Computed values

CrP4 [C2/c] by PBE+D3 => energy of formation -0.39 eV/atom
Ni$_2$Mo$_3$O$_8$ (nickel molybdenum oxide) [P6$_3$mc, no. 186] by PBEsol => energy of formation -1.60 eV/atom
Ti$_2$SnC MAX phase [P6$_3$/mmc, no. 194] by LAK => energy of formation -0.65 eV/atom
permingeatite (Cu$_3$SbSe$_4$) by vdW-DF2 => energy of formation -0.22 eV/atom; vs measured: formation enthalpy = -178.6 kJ/mol (powder, 298 K, EMF)
InNbO4 [P2/c] by revPBE => energy of formation -2.07 eV/atom
perovskite MgNi$_3$C by HSEsol => energy of formation -0.16 eV/atom
MnP-type PtGe [Pnma, no. 62] by HSE06+D3 => energy of formation -0.61 eV/atom; vs measured: formation enthalpy = -90.79 kJ/mol (direct synthesis calorimetry)
B2 RhAl [Pm-3m] by LDA => energy of formation -1.11 eV/atom; vs measured: formation enthalpy = -212.7 kJ/mol, or -1.102 eV/atom (powder, direct synthesis calorimetry)
columbite MnNb$_2$O$_6$ by RPBE => energy of formation -2.29 eV/atom
YNi$_2$B$_2$C [I4/mmm, no. 139] by LAK => energy of formation -0.44 eV/atom
CeVO$_4$ (cerium vanadium oxide) [I4$_1$/amd, no. 141] by rev-vdW-DF2 => energy of formation -3.11 eV/atom
Na$_2$Ga$_2$GeS$_6$ [Fdd2, no. 43] by r²SCAN0 => energy of formation -1.02 eV/atom
rocksalt LaSe [Fm$\bar{3}$m, no. 225] by rev-vdW-DF2 => energy of formation -2.04 eV/atom; vs measured: formation enthalpy = -398.5 kJ/mol (298 K)
Tl$_2$Ba$_2$CaCu$_2$O$_8$ [I4/mmm, no. 139] by BEEF-vdW => energy of formation -1.54 eV/atom
wurtzite BeO by r²SCAN+D3 => energy of formation -3.00 eV/atom; vs measured: formation enthalpy = -610.9 kJ/mol (298 K)
Y-Ag compound YAg$_2$ [I4/mmm, no. 139] by RPBE => energy of formation -0.33 eV/atom; vs measured: formation enthalpy = -79.8 kJ/mol, or -0.2757 eV/atom (high-temperature direct synthesis calorimetry)
CaCuP$_2$O$_7$ [P2$_1$/c, no. 14] by r²SCAN+rVV10 => energy of formation -2.46 eV/atom
Heusler Ni2NbGa [Fm-3m] by PBE0 => energy of formation -0.40 eV/atom
Na$_2$Ti$_3$O$_7$ (sodium titanium oxide) [P2$_1$/m, no. 11] by BLYP => energy of formation -2.91 eV/atom; vs measured: formation enthalpy = -3482 kJ/mol (298 K, Kubaschewski's thermochemical tables)
wurtzite CdSe [P63mc] by MS2 => energy of formation -0.58 eV/atom; vs measured: formation enthalpy = -136 kJ/mol (hexagonal)
Ti2InC [P63/mmc] by rev-vdW-DF2 => energy of formation -0.73 eV/atom
LiOH [P4/nmm, no. 129] by BEEF-vdW => energy of formation -1.58 eV/atom; vs measured: formation enthalpy = -484.9 kJ/mol, or -1.675 eV/atom (tetragonal, 298 K)
perite (PbBiO$_2$Cl) by r²SCAN => energy of formation -1.43 eV/atom
stage-1 RbC$_8$ by RPBE => energy of formation -0.01 eV/atom; vs measured: formation enthalpy = -48.5 kJ/mol (from graphite and excess metal)
Cu2MnIn [Fm-3m] by r²SCAN+rVV10 => energy of formation -0.06 eV/atom
NaCl-type TmTe, 4f electrons treated as valence by r²SCAN+rVV10 => energy of formation -1.77 eV/atom
Ag$_2$In$_2$GeSe$_6$ [Cc, no. 9] by HSE06 => energy of formation -0.48 eV/atom
FeSi-type ReSi by vdW-DF3-opt2 => energy of formation -0.26 eV/atom; vs measured: formation enthalpy = -10.2 kcal/mol (cubic)
Sc2Al [P63/mmc] by r²SCAN => energy of formation -0.38 eV/atom
chalcopyrite ZnSiAs2 [I-42d] by PBE+D3 => energy of formation -0.16 eV/atom; vs measured: formation enthalpy = -92.9 kJ/mol
monoclinic As$_2$Te$_3$ by revTPSS => energy of formation -0.02 eV/atom; vs measured: formation enthalpy = -9 kcal/mol (298 K)
C15 ErPt$_2$ by AM05 => energy of formation -1.11 eV/atom; vs measured: formation enthalpy = -323.3 kJ/mol (powder, direct synthesis calorimetry)